Simulation summary

formula  space group  functional  calculated bandgap energy [eV]  experimental value
cesium molybdenum oxide Cs<sub>3</sub>MoO<sub>5</sub>  I4/mmm  HSE06  3.5  -
beta-Li<sub>3</sub>VO<sub>4</sub>  -  HSE06  5.8  optical gap 3.87 eV (single crystal, UV-visible transmission edge)